Li2TlP (Fm-3m, #225) was studied in MACE-MPA-0 (machine-learned potential), where its atomic volume equals 18.2 A^3/atom.
Within r2SCAN, CaCd2ZnS4 (R3m, #160) is found to have an atomic volume of 25.1 A^3/atom.
Within rSCAN, SrAg4In (F-43m, #216) is found to have an atomic volume of 21.4 A^3/atom.
Within optB88-vdW, In2Ga2AlAs5 (I-4m2, #119) is found to have an atomic volume of 26.3 A^3/atom.
Within r2SCAN, Ca2PdAu (Fm-3m) is found to have an atomic volume of 22.5 A^3/atom.
In experiments on Sr2Ta2O7 (Cmc21) at ambient pressure, the volume is 13.84 Å³/atom (diffraction). Within PBEsol, Sr2Ta2O7 (Cmcm, #63) (at 15 GPa) is found to have an atomic volume of 12.5 A^3/atom.
Within r2SCAN, LaLuO3 (R-3, #148) is found to have an atomic volume of 15.5 A^3/atom.
As measured, unstrained HfB2 (P6/mmm) has a volume of 9.90 Å³/atom (diffraction). AlB2-type HfB2 (P6/mmm, #191) (-3% strain applied along the [11-20] axis) was studied in rev-vdW-DF2, where its atomic volume equals 9.7 A^3/atom.
Within r2SCAN, Ti3C2As (P63/mmc, #194) is found to have an atomic volume of 12.2 A^3/atom.
Within MACE-MPA-0+D3(BJ) (machine-learned potential), Cs2PbZn2S4 (C2/m, #12) is found to have an atomic volume of 27.5 A^3/atom.
PtHg2Zn3 (P4/mmm, #123) was studied in PET-MAD-S 1.6 (machine-learned potential), where its atomic volume equals 17.2 A^3/atom.
Within vdW-DF3-opt2, Pb4Se3Te (C2/m, #12) is found to have an atomic volume of 30.4 A^3/atom.
Within r2SCAN, W2ZnO4 (Fd-3m) (-1.5% biaxial strain in the (111) plane) is found to have an atomic volume of 11.0 A^3/atom.
Experimentally, unstrained CdSe (P63mc) has a volume of 28.05 Å³/atom (diffraction). wurtzite CdSe (P63mc) (+1% uniaxial strain along [1-100]) was studied in bond-order (force field), where its atomic volume equals 27.7 A^3/atom.
Within LAK, CaCoAlSi2 (I-4m2, #119) is found to have an atomic volume of 16.3 A^3/atom.
NaGaH (R-3m, #166) was studied in MACE-MPA-0 (machine-learned potential), where its atomic volume equals 17.2 A^3/atom.
Experimentally, CdGeP2 (I-42d) has a volume of 22.15 Å³/atom (diffraction). chalcopyrite CdGeP2 was studied in BEEF-vdW, where its atomic volume equals 23.4 A^3/atom.
Within optB86b-vdW, TiAgZnIn (P4mm, #99) is found to have an atomic volume of 17.3 A^3/atom.
Within GFN1-xTB (tight binding), SiSn (Pmma) (+2.4% biaxial strain in the (001) plane) is found to have an atomic volume of 27.3 A^3/atom.
Within PET-OMat-S (machine-learned potential), YZrNi4Al2 (P-6m2, #187) is found to have an atomic volume of 15.5 A^3/atom.
Within PET-MAD-S 1.6 (machine-learned potential), Pb4ZnS2Te3 (R3m) is found to have an atomic volume of 37.7 A^3/atom.
Within SevenNet-l3i5 (machine-learned potential), Sn3S2Se (P4/mmm) is found to have an atomic volume of 25.9 A^3/atom.
BaSrPb2O6 (Imm2, #44) was studied in PBEsol+D3(BJ), where its atomic volume equals 15.3 A^3/atom.
Within PBEsol, MgTiZn (P4/nmm, #129) is found to have an atomic volume of 17.2 A^3/atom.
Pb3Sn3S4Se2 (P3m1, #156) (+1% strain applied along the [0001] axis) was studied in N12, where its atomic volume equals 26.3 A^3/atom.
W2IrNiCu2Al2 (P-4m2, #115) was studied in r2SCAN, where its atomic volume equals 13.5 A^3/atom.
Mg2PbSnSe4 (Pmm2, #25) was studied in r2SCAN, where its atomic volume equals 24.8 A^3/atom.
Within vdW-DF, HfNb2TaC4 (P2/m, #10) is found to have an atomic volume of 11.9 A^3/atom.
MgHfF6 (C2/m) was studied in SevenNet-0 (machine-learned potential) (remark: doubtful), where its atomic volume equals 16.1 A^3/atom.
SnSi3 (Cmcm) was studied in PBEsol, where its atomic volume equals 23.1 A^3/atom.
Bi4Sb2S3 (P-3m1) was studied in sX-LDA, where its atomic volume equals 27.5 A^3/atom.
Within LDA, MoRh (P4/mmm, #123) is found to have an atomic volume of 14.0 A^3/atom.